Computed values

crystal  space group  case  functional  remark  result  experiment
PbGe3STe3  Pm  -  DFT (LDA)  -  hole mass (harmonic mean over directions) 0.697 m_e  -
Fe5CoNi4  P2/m  (110) surface, 8.5 Å film  DFT-PBEsol  -  net magnetic moment 1.75 μB/atom  -
CdPb (11-20)  P-6m2  10.2 Å film  DFT-PBEsol  -  mean distance to the nearest neighbour 3.030 Å; distance between the film's outermost nuclei 8.518 Å; shortest distance between two atoms 2.888 Å  -
ZrPtS<sub>2</sub>Se<sub>2</sub>  Pm  atomically thin sheet, 1 layer  r2SCAN+D3(BJ)  doubtful  electron affinity 5.27 eV  -
HfGeSi4N8  P1  -  DFT-PBE  doubtful: it includes the strain energy of another functional's geometry  formation energy -0.72 eV/atom  -
Mg<sub>2</sub>Zn<sub>3</sub>O<sub>5</sub>  R3m  point defect S<sub>O</sub> (site 2 of 5), 1 in 15  DFT-PBE  -  lattice constant a 3.311 Å; lattice constant c 40.35 Å; mean distance from the doped site to its 4 nearest neighbours 2.295 Å; change in volume per atom 3.785 %  -
L12 LaPd<sub>3</sub> (1 1 1)  -  4.8 Å film  DFT-r2SCAN  doubtful: it includes the strain energy of another functional's geometry  surface energy 1.11 J/m2  -
TaSeTe  R3m  atomically thin sheet, 1 layer  PBE+D3(BJ)  -  density of states within about 0.2 eV of the Fermi level 0.950 states/eV per atom  -
K<sub>3</sub>TaNb<sub>2</sub>O<sub>9</sub>  P4mm  point defect V<sub>Nb</sub><sup>0</sup> (site 2 of 2), 30-atom cell  DFT-PBEsol  -  mean outward shift of the defect site's first shell of neighbours 0.098 Å; largest shift of a host atom 0.155 Å  -
SiGe7  R3  -  DFT (LDA)  -  volume 20.4 Å³/atom  -
FePtNi<sub>2</sub>  Pmmm  -  SevenNet-l3i5 (machine-learned potential)  -  formation energy -0.10 eV/atom  -
cubic double perovskite Ba<sub>2</sub>YNbO<sub>6</sub> (1 1 0)  -  11.9 Å film  DFT-r2SCAN  -  calculated smallest direct gap 2.959 eV  bulk Ba2YNbO6 (Fm-3m): band gap = 3.8 eV (powder, diffuse reflectance)
BaS  -  (110) thin film, about 11 Å thick, with Ca for the outermost Ba  DFT-PBE  -  electron affinity 3.07 eV  -
ScAlO<sub>3</sub>  R32  point defect Ti<sub>Sc</sub>, 1 in 8  SevenNet-l3i5 (machine-learned potential)  -  substitution energy 1.60 eV  -
PtPdTe2Se2  Pm  -  vdW-DF-cx  -  density of states within about 0.2 eV of the Fermi level 0.432 states/eV per atom  -
Ga<sub>2</sub>PAs  R3m  point defect Ga<sub>P</sub><sup>0</sup> (site 1 of 2), 32-atom cell  WC  -  largest spin moment on one atom 0.000 μB  -
BiSb3Se3Te3  Cm  -  PET-OMAD-S+D3(BJ) (machine-learned potential)  -  volume 27.7 Å³/atom  -
TaWS<sub>2</sub>Se<sub>2</sub>  P-6m2  point defect N<sub>S</sub>, 1 in 8  PBE+D3(BJ)  -  lattice constant a 3.270 Å; lattice constant c 12.39 Å; mean distance from the doped site to its 3 nearest neighbours 2.037 Å; change in volume per atom -1.034 %  -
SnGeTe<sub>2</sub> (0 1 0)  Cm  4.3 Å film  SevenNet-l3i5 (machine-learned potential)  -  surface energy 0.16 J/m2  -
Ge<sub>3</sub>Si<sub>3</sub>N<sub>8</sub>  P31c  -  PET-OMat-S (machine-learned potential)  -  formation energy -0.64 eV/atom  -
ZrTi<sub>2</sub>N<sub>3</sub>  Immm  -  MACE-MPA-0 (machine-learned potential)  -  bulk modulus 248 GPa  -
PdCu3  P4/mmm  neutral Pd-on-Cu antisite (site 2 of 2), under -2% of biaxial strain in the (001) plane, 32-atom cell, Pd-rich  r2SCAN+rVV10  doubtful: it includes the strain energy of another functional's geometry  formation energy 0.20 eV  -
Hf2TiMoSi4  Pm  Al substituting for Si (site 4 of 4), 1 in 16  TPSS  -  density of states within about 0.4 eV of the Fermi level 0.523 states/eV per atom  -
WMoO6  Pmn21  sheet, 1 layer  DFT-PBE  doubtful: it includes the strain energy of another functional's geometry  formation energy -2.02 eV/atom  -